Computed values

Crystal; Symmetry; System; Theory; Remark; Result; observed
GeN2TeZr6; Pmmn; -; DFT (PBEsol); -; "shear modulus G 85 GPa; Young's modulus 216 GPa"; -
Ga3InO6; P-1; -; HSE06 hybrid DFT; -; atomic volume 11.4 Å³ per atom; -
GdIn13Se20Te; P1; -; r2SCAN+rVV10; the magnetic order is undecided; magnetic moment 0.20 μ_B/atom; -
CaCu2; Imma; -; r2SCAN meta-GGA; -; magnetic moment 0.00 μ_B/atom; -
LiNb6O12; P-1; -; r2SCAN meta-GGA; -; calculated energy band gap 0.00 eV; -
C7Nb10Zn2; Pm; -; r2SCAN meta-GGA; -; calculated energy band gap 0.00 eV; -
Zr2VW2ReO16; P1; -; HSE06 hybrid DFT; -; calculated energy band gap 3.59 eV; -
C3Ta2V2 (1 0 1); C2/m; -; r2SCAN meta-GGA; -; work function 3.60 eV; -
Ta15CuC8; P3m1; no spin; r2SCAN meta-GGA; -; enthalpy of formation -0.56 eV/atom; -
InGaF4; P21/c; -; r2SCAN meta-GGA; -; magnetic moment 0.00 μ_B/atom; -
CdRb2S4Sn2 (1 1 0); Iba2; -; r2SCAN meta-GGA; -; ionization energy 4.37 eV; -
BaBiIO5; Cmc21; -; the study of doping limits (r2SCAN, against HSE06's band edges); -; n-type doping limit below the conduction band minimum 1.43 eV; -
BaScTe4Y; Pnma; -; r2SCAN meta-GGA; -; enthalpy of formation -1.75 eV/atom; -
AlAsGe2; Pmn21; -; r2SCAN+rVV10; -; "crystal density 4.49 g/cm^3; atomisation energy per atom 3.96 eV/atom"; -
B2CdIr5MgNi; Cmmm; -; HSE06 hybrid DFT; -; atomic volume 12.9 Å³ per atom; -
LaNbO6SrZn; P21; -; r2SCAN+U, scaled to measurement; -; r²SCAN+U emission energy Eem of Mn²⁺ 1.50 eV; -
AcAl2; Imma; (001) surface; r2SCAN meta-GGA; -; work function 2.50 eV; -
ScCu2Si2; I4/mmm; interstitial H; r2SCAN meta-GGA; -; "binding energy for single-H insertion -0.90 eV; V(host + one H atom) − V(host) 2.3 Å3; change in total magnetic moment of the cell on adding one H atom 0.00 μ_B"; -
PtSO4 (platinum(II) sulfate); P42/m; -; r2SCAN meta-GGA; -; magnetic moment 0.00 μ_B/atom; -
Sr7Y5Os4O24; P1; -; r2SCAN meta-GGA; -; calculated energy band gap 0.00 eV; -
CuPt-ordered AsIn2P; R3m; -; r2SCAN meta-GGA; -; compression modulus 63 GPa; -
NiO2 (nickel dioxide); Fd-3m; (2 1 0) slab, no spin; r2SCAN+U; -; γ_surf 1.87 J m-2; -
I6In6Pb11SnTe12; Cm; -; the single-layer tool (HSE06, on r2SCAN+rVV10's structure); -; free-standing single-layer band gap calculated with the HSE06 hybrid functional 1.23 eV; -
GdNiO2; C2/m; -; r2SCAN+U; -; enthalpy of formation -2.39 eV/atom; -
Li2O3Zr2; R-3m; -; r2SCAN meta-GGA; -; atomic volume 10.2 Å³ per atom; -
AlGaHf2 (3 1 1); P4/mmm; -; r2SCAN meta-GGA; -; γ_surf 1.75 J m-2; -
Ni2B (dinickel boride); Cmce; (3 1 1) slab, no spin; r2SCAN meta-GGA; -; work function 4.92 eV; -
Al5As3S3; Pmc21; germanium substituting for arsenic; the study of a defect (r2SCAN+rVV10, along one configuration coordinate); -; "acceptor emission bandwidth at RT 0.31 eV; defect Huang-Rhys factor S 7.1"; -
Th7Co4Ge2Si7; P21/m; -; r2SCAN meta-GGA; -; "largest atomic magnetic moment 0.71 μ_B; saturation magnetisation μ_0M_s 0.00 T; magnitude of the spin polarisation of the Fermi-level density of states 0.00 %"; -
Fe2La3Sb6; P21/m; -; r2SCAN meta-GGA; -; enthalpy of formation -0.80 eV/atom; -
AgInTe2 (silver indium telluride); P-4m2; -; r2SCAN+rVV10; -; atomic volume 33.5 Å³ per atom; AgInTe2 (I-42d): volume 33.02 Å³/atom (diffraction)
AgInLiS4Tl; I-4; -; r2SCAN+rVV10; -; "shear modulus G 14 GPa; Young's modulus 39 GPa"; -